* CsLaHg2Cd2 (P-3m1, trigonal): DFT-r2SCAN formation energy -0.35 eV/atom
* MgSb2O6 (P-31m, trigonal): DFT-r2SCAN formation energy -1.88 eV/atom [measured: MgSb2O6 (bystromite (tetragonal), P42/mnm): formation enthalpy = -1743 kJ/mol, or -2.007 eV/atom (powder, 298.15 K, high-temperature oxide melt solution calorimetry)]
* MgPt (P213), compare: structure: PBEsol against the same structure ΔE (PBEsol) with respect to the trial's reported lower-lying structure 162 meV/atom
* TlPbSe2 (P4/mmm, tetragonal): DFT-r2SCAN net spin moment 0.00 Bohr magnetons per atom
* RhTe (P63/mmc): DFT-r2SCAN intraband plasma energy at the r2SCAN level 5.73 eV, r2SCAN square-wire resistivity ρ (w = 8 nm, T = 300 K) 31.8 μΩ-cm, phonon-limited resistivity at 77 K from the Ziman formula (r2SCAN) 4.86 μΩ-cm, phonon-limited temperature coefficient of resistivity α (r2SCAN, 300 K) 0.35 % per K, electron mean free time in the Drude model at room temperature 6.0 fs, ρ_max/ρ_min over crystal directions in r2SCAN 1.25
* Li3NbOCl5 (P2/m, monoclinic): r2SCAN+rVV10 mean atomic volume 18.4 Å3/atom
* AgInP2Se6 (R3, rhombohedral): r2SCAN+rVV10 mean atomic volume 24.5 Å3/atom [measured: AgInP2Se6 (P-31c): volume = 24.26 Å³/atom (diffraction)]
* cubic GeTe: r2SCAN with independent particles and HSE06's gap maximum theoretical power conversion efficiency (PCE) of a solar absorber layer 100 nm thick 13.7 %
* ThCr2Si2-type SrPd2Sb2 (I4/mmm): DFT-r2SCAN mean atomic volume 23.8 Å3/atom
* NaCoF3 (Cmcm, orthorhombic): r2SCAN+U net spin moment 0.00 Bohr magnetons per atom
* Ca2Cd5Si (P4/mmm, tetragonal), wavelength: 532, thickness: 10: DFT-PBEsol C* 1, flat-surface absorptance averaged over the solar spectrum 20 %, visible light transmittance of a film 10 nm thick 30 %, photon-energy span of the hyperbolic band 0.00 eV, difference in reflectivity between polarization directions at a wavelength of 532 nm 9 points
* double perovskite La2MgSnO6: DFT-r2SCAN calculated density 6.61 g cm⁻³, signed distance to the hull of all other phases (positive above) -13 meV/atom, cohesive energy 6.06 eV/atom
* Cs4PdPb2H8 (P-3m1): DFT-r2SCAN formation energy -0.24 eV/atom
* Ti5Sn3O (P63/mcm): DFT-r2SCAN net spin moment 0.00 Bohr magnetons per atom
* YZnSi (P63/mmc, hexagonal): r2SCAN+rVV10 flat-surface absorptance averaged over the solar spectrum 53 %, Q_LSP (−ε′/ε″) at 633 nm 0.00, reflectivity R(λ = 633 nm) 48 %, visible light transmittance of a film 10 nm thick 26 %, difference in reflectivity between polarization directions at a wavelength of 633 nm 13 points
* LuCuSn (P63mc): DFT-r2SCAN net spin moment 0.00 Bohr magnetons per atom
* CaBiI2 (R-3m): rev-vdW-DF2 calculated density 5.23 g cm⁻³, signed distance to the hull of all other phases (positive above) 38 meV/atom
* Hf3GeO8 (I-42m, tetragonal): r2SCAN+rVV10 net spin moment 0.00 Bohr magnetons per atom
* Ca(BF4)F (C2/c, monoclinic): r2SCAN+rVV10 static dielectric constant 5.0
* Li2PdGe (F-43m): anisotropic Eliashberg theory in r2SCAN anisotropic Eliashberg T_c (r2SCAN) 1.1 K
* Cs2PaF7 (C2/c, monoclinic): at 0 K, the Pockels tensor largest component of the clamped Pockels tensor 0.00 pm/V, maximum clamped electro-optic figure of merit n³r/ε (ε along the field) 0.00 pm/V, max. n³r^S 0.00 pm/V
* BaCaLu2F10 (I4/mmm): DFT-r2SCAN formation energy -4.34 eV/atom
* WSiO4 (C2/m, monoclinic), temperature: 300: Boltzmann equation in PET-MAD, on a structure that the potential relaxed and DFT didn't mean lattice thermal conductivity κ_L at room temperature (BTE, machine learning potential) 45.45 W/m-K, highest principal lattice thermal conductivity at room temperature from the Peierls–Boltzmann equation with a machine-learned force field 53.31 W/m-K, Boltzmann-transport lattice thermal conductivity κ_l along the poorest-conducting direction at room temperature from a machine-learned force field 38.89 W/m-K, κ_L anisotropy (max/min) at room temperature from the phonon BTE with an ML potential 1.37, isotopically pure mean κ_L at room temperature (MLIP, BTE) 46.20 W/m-K, average phonon linewidth-to-frequency ratio at room temperature from the Boltzmann transport equation with a machine-learned interatomic potential 0.6 %
* CdGaAsS (R3m, rhombohedral): DFT-HSE06 calculated band gap E_g 1.40 eV
* orthorhombic MgSiN2 (Pna21): the Bethe-Salpeter equation (on r2SCAN's bands) S_1 exciton binding energy (BSE) 0.356 eV, energy of the first bright exciton relative to the lowest singlet exciton 142 meV, energy of the first non-dark singlet exciton relative to the lowest singlet 142 meV, total oscillator strength of the first bright excitonic transition 0.98 per nm³, first bright exciton's oscillator strength in its most strongly absorbed polarisation 2.9 per nm³, exciton singlet–triplet splitting 75.9 meV
* SrBrO2(ClO2) (Cm, monoclinic): DFT-r2SCAN formation energy -0.81 eV/atom
* YCu2In (P63/mmc, hexagonal), compare: mixture: RPBE volume V from the Hammer–Hansen–Nørskov functional (RPBE) 19.69 Å3/atom, ΔE_f (RPBE) -0.316 eV/atom [measured: YCu2In (Fm-3m): volume = 17.98 Å³/atom (diffraction)]
* La10Dy2Al3Sn (Pm, monoclinic): DFT-r2SCAN (remark: 4f moments left out) net spin moment 0.00 Bohr magnetons per atom
* BPSe4 (I222, orthorhombic): DFT-r2SCAN largest principal effective mass of holes 1.55 mₑ, splitting between the top two valence bands at the VBM 0.97 eV, smallest splitting between the lowest and next conduction bands near the conduction band minimum 1.68 eV, minimum energy spacing between the highest and second-highest valence bands near the band edge 0.48 eV, r2SCAN limited electron DOS effective mass 0.84 mₑ
* LaNb4O6 (P4/mmm, tetragonal): DFT-r2SCAN current spin polarization (I_maj − I_min)/(I_maj + I_min) 0.0 %, smallest principal value of the plasma frequency tensor 2.04 eV, intraband plasma frequency maximised over crystal directions 3.69 eV, ρλ product 19.3 10⁻¹⁶ Ω m², best-axis ρλ product 15.5 10⁻¹⁶ Ω m², ρ × λ (worst-case axis) 37.7 10⁻¹⁶ Ω m²
* CaN2 (I4/mmm, tetragonal): r2SCAN+rVV10 current spin polarization (I_maj − I_min)/(I_maj + I_min) 0.0 %, RMS Fermi velocity v_F,rms 6.09 10⁵ m/s, smallest principal value of the plasma frequency tensor 4.70 eV, ρλ product 9.8 10⁻¹⁶ Ω m², best-axis ρλ product 6.5 10⁻¹⁶ Ω m², ρ × λ (worst-case axis) 13.2 10⁻¹⁶ Ω m²
* Sb(SO4)Cl (P21/m, monoclinic): DFT-r2SCAN formation energy -1.30 eV/atom